* BaSnN2 (space group I-42d): mBEEF theoretical band gap E_g 1.88 eV
* NbMoN (space group P4/nmm): vdW-DF3-opt2 theoretical band gap E_g 0.00 eV
* Au3SnSb2 (space group Fmmm): HISS theoretical band gap E_g 0.00 eV
* AgGaSe2 (space group P4_2/m), at the lattice parameters of AuGaSe2: DD-PBE0 theoretical band gap E_g 3.50 eV [lab value: unstrained AgGaSe2 (I-42d): band gap 1.7 eV (optical absorption edge)]
* La3AsP (space group C2/m): HSE06 theoretical band gap E_g 0.00 eV
* YScInN3 (space group P3m1): DD-RSH-CAM theoretical band gap E_g 2.34 eV
* Mg5TiSn2 (space group C222), at the lattice parameters of Mg5TiAl2: HSE06 theoretical band gap E_g 0.00 eV
* Al2B2N2SbAs (space group Cm): HISS (remark: doubtful) theoretical band gap E_g 0.46 eV
* BaCu2P4 (space group Fddd), on the lattice of BaAu2P4: PBEsol theoretical band gap E_g 0.00 eV
* Ti3Nb3Au2 (space group R32): rev-vdW-DF2 theoretical band gap E_g 0.00 eV
* ordered Mg0.25Hg0.75S (space group P-43m): TM theoretical band gap E_g 0.58 eV
* SrCu2SiAs (space group I4mm): HSE06 theoretical band gap E_g 0.00 eV